rhombohedral ordered CaS0.5Se0.5 (space group No. 166), -0.75% (0001) biaxial strain by DFT-PBEsol => lowest optical-branch frequency at the BZ center (negative for an imaginary mode) 151.0 cm^-1, mean electronic dielectric constant ε∞ 5.576, lattice thermal conductivity at 300 K, averaged over x, y and z 10.56 W m-1 K-1, κL perpendicular to c at 300 K 10.66 W m-1 K-1, lattice thermal conductivity κL along c at 300 K 10.36 W m-1 K-1, directionally averaged lattice thermal conductivity at 300 K without isotope scattering 11.22 W m-1 K-1
cubic Mg2ScAu (space group No. 216) by WC => D(E) averaged from about 0.2 eV below to about 0.2 eV above EF 0.505 states/eV per atom, average electron speed at the Fermi level 3.866 10⁵ m/s
tetragonal ordered Sc0.5Ga0.5N (space group No. 99) by M06-SX => calculated energy gap 1.81 eV
triclinic BaCaGe4S10 (space group No. 1) by DFT-r2SCAN (remark: doubtful) => mean electronic dielectric constant ε∞ 7.292, n_avg (long-wavelength limit, mean over directions) 2.700
cubic NaMoGa2F6 (space group No. 225) by DFT-HSE06 => mean atomic volume 15.6 A^3/atom
HgZn4SeTe4 (space group Cm), -0.75% biaxial strain in the (001) plane by DSH => calculated energy gap 1.59 eV
trigonal BaRh2O6 (space group No. 162) by DFT-r2SCAN (remark: doubtful: the average over energy may be far from the value at the Fermi level itself, and can even change the other way) => D(E) averaged from about 0.2 eV below to about 0.2 eV above EF 0.515 states/eV per atom
monoclinic SnPbGe7Si (space group No. 8) by r2SCAN+SOC => D(E) averaged from about 0.4 eV below to about 0.4 eV above EF 0.059 states/eV per atom
orthorhombic Ta3Al5 (space group No. 65) by MS2 => D(E) averaged from about 0.2 eV below to about 0.2 eV above EF 0.489 states/eV per atom
defect chalcopyrite cadmium gallium telluride (space group No. 82) by DFT-PBEsol => lowest optical-branch frequency at the BZ center (negative for an imaginary mode) 49.92 cm^-1, lattice thermal conductivity at 300 K, averaged over x, y and z 2.697 W m-1 K-1, κL perpendicular to c at 300 K 2.512 W m-1 K-1, lattice thermal conductivity κL along c at 300 K 3.066 W m-1 K-1, directionally averaged lattice thermal conductivity at 300 K without isotope scattering 2.735 W m-1 K-1
monoclinic Zr3WSSe7 (space group No. 6), in the unit cell of Mo3WSSe7 by mTASK => D(E) averaged from about 0.4 eV below to about 0.4 eV above EF 0.278 states/eV per atom
L10 FePt (space group P4/mmm), +2% uniaxial strain along [100] by HSE12s => D(E) averaged from about 0.2 eV below to about 0.2 eV above EF 0.324 states/eV per atom, spin polarisation of the electronic states near the Fermi level -44.89 %, highest spin magnetic moment among all atomic sites 3.629 μ_B, strain energy per atom 2.928 meV atom⁻¹, uniaxial stress (tension positive) 2.798 GPa [measured: FePt (P4/mmm): ordered moment = 2.8 μB (for Fe, by neutron diffraction, on a bulk sample)]
cubic boron nitride (space group No. 216), [110]–[001] shear strain: +0.75% by sX-LDA => calculated direct gap Eg,dir 10.47 eV [measured: BN (hexagonal (h-BN), P63/mmc): smallest direct gap = 6.45 eV (film, doped, 300 K, photocurrent excitation spectroscopy)]
MgTiIrIn (space group F-43m) by DFT-PBEsol => hole eff. mass (directional harmonic avg.) 0.715 mₑ, polycrystalline shear modulus in the Voigt-Reuss-Hill approximation 43.48 GPa, modulus of elasticity (Hill average) 118.8 GPa, C11 170.3 GPa, C12 136.7 GPa
CsKBr2 (space group Fm-3m) by WC+SOC => effective mass of electrons 0.32 mₑ
orthorhombic InAl2N3 (space group No. 44), +2.4% (001) biaxial strain by HSE06+BSE => n at 589 nm including e–h interaction 2.405